First-principles data

With PET-OMat-S (machine-learned potential), we obtain for CsCo2P2 [I4/mmm] (+1.6% uniaxial strain along [001]) (remark: without LO-TO splitting) a highest zone-center phonon of 378 cm-1. With DFT (r2SCAN), we obtain for ordered In0.5Al0.5N [R3m, no. 160] (-0.8% equibiaxial strain in (10-10)) (remark: without LO-TO splitting) a highest zone-center phonon of 750 cm-1. In the lab, HfO2 (P21/c) at ambient pressure shows a highest zone-centre phonon of 773 cm⁻¹ (Raman scattering). With DFT (PBEsol), we obtain for HfO2 [Pca21] (at 10 GPa) (remark: without LO-TO splitting) a highest zone-center phonon of 768 cm-1. With DFT (PBEsol), we obtain for MoMn3Ge2C2 [P3m1] (remark: without LO-TO splitting) a highest zone-center phonon of 656 cm-1. With DFT (PBEsol), we obtain for CuInSn [P4_2/mmc, no. 131] (remark: without LO-TO splitting) a highest zone-center phonon of 170 cm-1. Calculations on YGaAl2N4 [Cm, no. 8] with DFT (r2SCAN) (remark: without LO-TO splitting) yield a highest zone-center phonon of 742 cm-1. Calculations on ZrPdCu4 [F-43m, no. 216] with PET-OMat-S (machine-learned potential) (remark: without LO-TO splitting) yield a highest zone-center phonon of 331 cm-1. With optB88-vdW, we obtain for RbLi2AsBr6 [R-3, no. 148] (remark: without LO-TO splitting) a highest zone-center phonon of 315 cm-1. With DFT (r2SCAN), we obtain for BiGaSeO6 [P312, no. 149] (at the lattice parameters of BiGaTeO6) (remark: without LO-TO splitting) a highest zone-center phonon of 652 cm-1. With PET-OMat-S+D3(BJ) (machine-learned potential), we obtain for ordered In0.75Al0.25Sb [Pm, no. 6] (remark: without LO-TO splitting) a highest zone-center phonon of 297 cm-1. Calculations on ordered Mg0.5Cd1.5Pd [P6/mmm, no. 191] (at the lattice parameters of MgPd2Zn3) with PET-OMat-S (machine-learned potential) (remark: without LO-TO splitting) yield a highest zone-center phonon of 359 cm-1. Calculations on RbCsMgCl4 [I4mm] with DFT (r2SCAN) (remark: without LO-TO splitting) yield a highest zone-center phonon of 262 cm-1. Calculations on Ta3Pb [Cmcm] with DFT (r2SCAN) (remark: without LO-TO splitting) yield a highest zone-center phonon of 186 cm-1. Calculations on ZrPtNi4 [F-43m, no. 216] (under 2.5 GPa) with DFT (PBEsol) (remark: without LO-TO splitting) yield a highest zone-center phonon of 395 cm-1. With DFT (PBEsol), we obtain for Ag2HgSiS4 [Pmn2_1, no. 31] (remark: without LO-TO splitting) a highest zone-center phonon of 507 cm-1. Calculations on Ag5Pt [Cmmm, no. 65] (at the lattice parameters of Rh5Pt) with DFT (r2SCAN) (remark: without LO-TO splitting) yield a highest zone-center phonon of 267 cm-1.